DFT results

CdScAu (#189) / PET-OMat-S (machine-learned potential) / G_VRH 32.50 GPa / Young's modulus (Voigt–Reuss–Hill average) 86.77 GPa / elastic stiffness constant C11 142.1 GPa / elastic stiffness constant C12 85.15 GPa / elastic stiffness constant C13 65.60 GPa / elastic stiffness constant C33 97.06 GPa
Hg2Zn5S5Se2 (R3m), -0.8% biaxial strain in the (0001) plane / DFT-PBEsol / harmonic average of the effective mass of holes over crystal directions 0.301 m₀ / E_strained − E_unstrained 1.190 meV per atom / mean in-plane normal stress in the tension-positive convention -0.974 GPa
NaBe2Zn2P3 (#166), R-3m order with 100% unlike pairs / PET-OMat-S+D3(BJ) (machine-learned potential) / bulk modulus K 65 GPa
NaScS2 (#166), -3% uniaxial strain along [11-20] / DFT-PBEsol / E_strained − E_unstrained 6.283 meV per atom / stress along the uniaxial loading direction (positive for tension) -3.337 GPa
Mn2O3 (#206) / AM05 / largest local magnetic moment (spin contribution) 3.793 μ_B [experiment: Mn2O3 (Pbca): ordered moment = 3.3 μB (for Mn, 2 K, neutron powder diffraction)]
Ta3Ru4Zn (#166) / DFT-PBEsol / V/N 14.9 Å³/atom
beta-PbO (Pbcm) / rev-vdW-DF2 / G_VRH 10.23 GPa / Young's modulus (Voigt–Reuss–Hill average) 27.06 GPa / ν_VRH 0.322
RbZn2I5 (#5) / SOGGA / electron band mass 0.30 m₀
Cu2HPO4 (#1) / DFT (r2SCAN) (remark: doubtful: it includes the strain energy of another functional's geometry) / enthalpy of formation -1.37 eV/atom
α-Cs2CdI4 / DFT-PBEsol / V/N 47.5 Å³/atom [experiment: volume = 48.51 Å³/atom (diffraction)]
Cu2ZnZrSe4 (#39) / PET-OMat-S (machine-learned potential) / V/N 23.7 Å³/atom
Fe6InSb (#123), +2.4% biaxial strain in the (001) plane / DFT (LDA) / density of states N(E) averaged over approximately E_F ± 0.2 eV 0.973 states/eV per atom / spin polarization near the Fermi level -71.25 % / largest local magnetic moment (spin contribution) 2.388 μ_B / MAE per atom (> 0 for easy axis) -0.079 meV per atom / MAE per unit volume (positive for easy-axis anisotropy) -0.993 MJ/m³ / orbital moment of the most magnetic element 0.060 μ_B